Computed values

Within DFT (PBEsol), PbO₂ (lead dioxide) (Pnnm) is found to have a lattice parameter along the a axis of 4.984 Å, a b lattice parameter of 5.008 Å, a unit cell dimension c of 3.410 Å, a mass density of 9.334 g/cm3, a mean nearest-neighbour distance of 2.174 Å and a smallest separation between any lead atom and another atom of 2.174 Å. Measurements on PbO2 (P42/mnm) find a density of 9.4 g/cm³ (298 K).

Within hybrid DFT (HSE06), PdNb₆Ta (I4/mmm) is found to have an average volume per atom of 17 A^3/atom.

La₄Ba₂SO₇ (R3m) was studied in DFT (r2SCAN), where its highest zone-center phonon frequency of the computed cell equals 464.4 cm^-1.

Within DFT (r2SCAN), ZrNi5As (P4/mmm) (on the lattice of ZrPd5As) is found to have a phonon-limited basal-plane resistivity at 300 K of 74.00 μΩ·cm, a ρph(300 K) along c of 72.79 μΩ·cm, an electron-phonon mass enhancement parameter λ of 0.355 and an electron mean free path at 300 K of 3.727 nm.

GaAlIn₂S₄ (Cm) was studied in DFT (r2SCAN), where its hole effective mass (harmonic mean over directions) equals 0.569 m₀, its highest zone-center phonon frequency of the computed cell equals 465.8 cm^-1 and its ΔH_mix relative to InAlS₂ (Ima2) and InGaS₂ (Ima2) equals 1.939 meV per atom.

Within MACE-MPA-0+D3(BJ) (machine-learned potential), Zn₂Ag₂TeO₆ (C2/m) (P = 16 GPa) is found to have an average volume per atom of 12 A^3/atom.

OsLaSi₃ (I4mm) was studied in SCAN+rVV10, where its calculated band-gap energy equals 0.0 eV.

Ga₅NiLa (P4/mmm) was studied in MACE-MPA-0 (machine-learned potential), where its Hill-averaged shear modulus GH equals 47.03 GPa, its Young's modulus (Voigt–Reuss–Hill average) equals 115.7 GPa, its single-crystal elastic constant C11 equals 144.3 GPa, its single-crystal elastic constant C12 equals 33.58 GPa, its single-crystal elastic constant C13 equals 37.33 GPa and its single-crystal elastic constant C33 equals 138.8 GPa.

Within hybrid DFT (HSE06), Sc₄Ba₃O₉ (R3̄) is found to have a calculated direct band gap of 5.282 eV.

AgCo₂Ru (P3m1) was studied in TASK, where its net spin moment equals 0.9 μB per atom.

LuSH (P6̄m2) was studied in DFT-LDA, where its average volume per atom equals 13 A^3/atom.

Cu₃AsS₄ (P4̄3m) was studied in DFT (r2SCAN), where its average volume per atom equals 18 A^3/atom. As measured, Cu3AsS4 (Pmn21) has a volume of 18.37 Å³/atom (diffraction).

PtCoY₂B (P4/mmm) (biaxial ε∥ = -1.5%, (110) plane) was studied in DFT (PBEsol), where its lowest zone-center optical phonon frequency (negative if imaginary) equals -47.59 cm^-1.

Within hybrid DFT (HSE06), HgAu₂SiS₂Se₂ (C2) is found to have an average volume per atom of 29 A^3/atom.

Within PET-OMat-S (machine-learned potential), ZnCuNiMg (F4̄3m) (P = 7.5 GPa) is found to have an average volume per atom of 13 A^3/atom.

Within DFT (PBEsol), BaMgAg2Zn (Imm2) is found to have a lowest zone-center optical phonon frequency (negative if imaginary) of 74.59 cm^-1, an electron-phonon mass enhancement parameter λ of 0.331 and an electron mean free path at 300 K of 9.475 nm.

Within DFT (r2SCAN), Zn₂HgMgTeSe₃ (Cm) (remark: doubtful) is found to have a mean electronic dielectric constant ε∞ of 6.918 and an orientationally averaged refractive index in the long-wavelength limit of 2.630.

Within SevenNet-0+D3(BJ) (machine-learned potential), CdBa₂F₆ (P3̄m1) is found to have a Hill-averaged shear modulus GH of 27.05 GPa, a Young's modulus (Voigt–Reuss–Hill average) of 71.31 GPa, a single-crystal elastic constant C11 of 87.69 GPa, a single-crystal elastic constant C12 of 40.17 GPa, a single-crystal elastic constant C13 of 58.47 GPa and a single-crystal elastic constant C33 of 115.7 GPa.

Within r2SCAN+rVV10, 2H-molybdenum ditelluride (P6₃/mmc) (sheared by +3.6% between the [112̄0] and [0001] axes) is found to have a mean nearest-neighbour distance of 2.717 Å, a minimum first-shell distance around Mo of 2.717 Å and a longest Mo–neighbour distance in the first coordination sphere of 2.723 Å.

Within hybrid DFT (HSE06), BiBa₄Te₂Br (I4/mmm) is found to have a lattice parameter along the a axis of 7.020 Å, a unit cell dimension c of 14.15 Å, a mass density of 5.207 g/cm3, a mean nearest-neighbour distance of 3.480 Å and an average distance d_avg from Ba to the 6 nearest atoms of 3.520 Å.

monoclinic nickel tungstate (biaxial ε∥ = -2%, (001) plane) was studied in DFT (r2SCAN) (remark: not the ground state), where its largest local spin magnetic moment μ_spin equals 1.661 μ_B, its strain energy per atom equals 8.354 meV per atom and its average in-plane stress (tensile positive) equals -6.485 GPa. When NiWO4 (P2/c) is measured, the ordered moment is 2.25 μB (for Ni, by neutron diffraction, on a single crystal).

Within DFT (r2SCAN), TeSe₂ (Cmmm) (remark: doubtful: it includes the strain energy of another functional's geometry) is found to have a formation energy from the elements of 0.1 eV atom⁻¹.

Within WC, AlNiCoNb (F4̄3m) (uniaxial [111] strain of +1%) is found to have a net spin moment of 0.2 μB per atom.

InS (indium monosulfide) (R3m) (at the lattice parameters of InSe) was studied in HSE06+D3(BJ), where its calculated direct band gap equals 1.295 eV. In the lab, unstrained InS (β, orthorhombic) shows a smallest direct gap of 2.58 eV.

Within hybrid DFT (HSE06), ScIrGa2 (Cmcm) (-3% uniaxial strain along [010]) is found to have a calculated band-gap energy of 0.0 eV.

Within DFT-LDA, Sn₄AgZn₃Sc₄ (Imm2) (remark: doubtful: it includes the strain energy of another functional's geometry) is found to have a formation energy from the elements of -0.5 eV atom⁻¹.

Within WC, SnAgLaSr (F4̄3m) is found to have a density of states within about 0.2 eV of the Fermi energy of 0.519 states/eV per atom and an average electron speed at the Fermi level of 3.234 10⁵ m/s.

WTi (Fd3̄m) was studied in DFT (PBEsol) (remark: without LO-TO splitting), where its ω_max(Γ) equals 248 cm^-1.

PtWTaTi (F4̄3m) was studied in hybrid DFT (HSE06) (remark: without LO-TO splitting), where its ω_max(Γ) equals 239 cm^-1.

Within Stillinger-Weber (force field), Zn₄SeTe₃ (P3m1) (remark: without LO-TO splitting) is found to have an ω_max(Γ) of 307 cm^-1.

AlCaSb (I4/mmm) was studied in HSE12s, where its calculated band-gap energy equals 0.0 eV.

Within PET-OMat-S (machine-learned potential), Hf₄C₂SbP (P6̄m2) is found to have a Hill-averaged shear modulus GH of 88.55 GPa, a Young's modulus (Voigt–Reuss–Hill average) of 224.3 GPa, a single-crystal elastic constant C11 of 260.3 GPa, a single-crystal elastic constant C12 of 102.8 GPa, a single-crystal elastic constant C13 of 109.8 GPa and a single-crystal elastic constant C33 of 275.6 GPa.